Computed values

Compound & Space group & System & experiment & Functional & Remark & Result \\
\hline
K2HgSiTe4 & No. 121 & uniaxial [001] strain of +0.75% & - & r2SCAN & - & atomic volume 34.0 Å³ per atom \\
GeSe2 & I-42d & at 2 GPa & - & r2SCAN & - & atomic volume 25.7 Å³ per atom \\
NiAs-type BaO & P63/mmc & - & BaO (phase not stated): electron mass = 0.86 m_e (500 to 700 K, polaron, Hall mobility) & TASK & - & m_e* 0.53 mₑ \\
ZrNiSi3 & No. 65 & - & - & LDA & - & D(E) averaged from about 0.2 eV below to about 0.2 eV above E_F 0.209 states/eV per atom \\
Pt6Ag2Zn & No. 69 & - & - & HSE06 & - & computed bandgap 0.00 eV \\
RbAlP & C2/m & +0.8% uniaxial strain along [010] & - & DD-r²SCANH & - & computed bandgap 1.39 eV \\
C16H12N2O8PtS4 & No. 2 & under 4 GPa & C16H12N2O8PtS4 (P-1): a = 7.701, b = 8.451, c = 8.682 Å (173 K, X-ray diffraction, on the paper's own axes) & r²SCAN+D3(BJ) & - & unit cell dimension a 7.355 angstrom; b 7.549 angstrom; c 8.702 angstrom; D_calc 2.749 g/cm³; average nearest-neighbor distance 1.214 angstrom; minimum first-shell coordination distance d_min of Pt 2.280 angstrom \\
Sc7BiO4Se8 & No. 107 & - & - & r2SCAN & doubtful: the average over energy may be far from the value at the Fermi level itself, and can even change the other way & D(E) averaged from about 0.4 eV below to about 0.4 eV above E_F 0.168 states/eV per atom \\
Pb2CSn & No. 40 & under biaxial strain of +1% in the (001) plane & - & r2SCAN & - & D(E) averaged from about 0.2 eV below to about 0.2 eV above E_F 0.301 states/eV per atom; strain-induced change in total energy 1.370 meV/atom; mean in-plane normal stress in the tension-positive convention 0.921 GPa \\
Mo4Cr3WMn4Si4 & No. 215 & - & - & SevenNet-l3i5 (machine-learned potential) & - & atomic volume 12.7 Å³ per atom \\
Ir2AgCu3Al2 & No. 160 & - & - & TPSS & - & D(E) averaged from about 0.2 eV below to about 0.2 eV above E_F 0.432 states/eV per atom \\
Y6Si2PTe3 & No. 12 & under biaxial strain of +1% in the (001) plane & - & r2SCAN & - & atomic volume 27.3 Å³ per atom \\